compound & space group & system & theory & remark & result & experimental value \\
\hline
copper aluminum oxide & P3m1 & - & MACE-MPA-0 (machine-learned potential) & - & shear modulus (Hill average) 35.54 GPa; Young's modulus (Hill average) 94.32 GPa; elastic constant C11 191.5 GPa; elastic constant C12 94.32 GPa; elastic constant C13 52.88 GPa; elastic constant C33 99.51 GPa & - \\
Co$_3$Ag$_3$Al$_2$ & Fmmm & - & EAM (force field) & - & lowest optical phonon at the zone centre (negative if imaginary) 63.62 cm⁻¹ & - \\
SnO & - & sheet & rSCAN & - & ionization energy 5.8 eV & - \\
ScGa$_3$O$_6$ & Cm & - & PBEsol & - & theoretical band gap 2.8 eV & - \\
rutile tungsten dioxide & P4$_2$/mnm & - & SCAN & doubtful & density of states within about 0.2 eV of the Fermi level 0.281 states/eV per atom & - \\
aluminum hydride & R$\bar{3}$c & -2.25% biaxial (10$\bar{1}$0) strain at constant perpendicular cell length & PBE & - & theoretical band gap 2.6 eV & unstrained AlH3 (R-3c): optical gap = 3.72 eV (powder, UV-vis diffuse reflectance absorption edge) \\
RhPtGa$_2$ & P4/mmm & - & PBEsol & - & volume 14 Å³ per atom & - \\
BaZrAl$_8$ & C2/m & +3.6% [010] uniaxial strain, lateral dimensions fixed & r2SCAN & doubtful & energy relative to the unstrained cell 8.441 meV/atom & - \\